## PtNiSi2 (Pmc21), (010) surface, 5.8 Å film
r²SCAN+rVV10 results
electron work function: 4.81 eV

## 6R-TaS2 (R3m), sheet, 4 layers
optB88-vdW results
remark: doubtful
electron work function: 6.18 eV
experiment: TaS2 (P63/mmc): work function 5.6 eV

## NiSi (Pmmn), (100) surface, 13.3 Å film
DFT-PBEsol results
electron work function: 4.85 eV
experiment: NiSi (Pnma): work function 4.84 eV

## MnO, (110) film, about 9 Å thick, with Fe for the outermost Mn
DFT-PBEsol results
electron work function: 3.66 eV

## AlZr (P-6m2), (11-20) surface, 10.8 Å film
vdW-DF results
electron work function: 2.85 eV

## NbMo (P2/m), (1 0 0) slab, 3.7 Å slab
DFT-r2SCAN results
electron work function: 3.76 eV

## PtNi3, (111) film, about 8 Å thick, with Al for the outermost Pt
DFT-PBE results
electron work function: 4.98 eV

## bct Sn (I4/mmm), (1 0 0) slab, 7.9 Å slab
DFT-PBE results
electron work function: 4.23 eV
experiment: Sn (I41/amd): work function 4.4 eV ((100) face)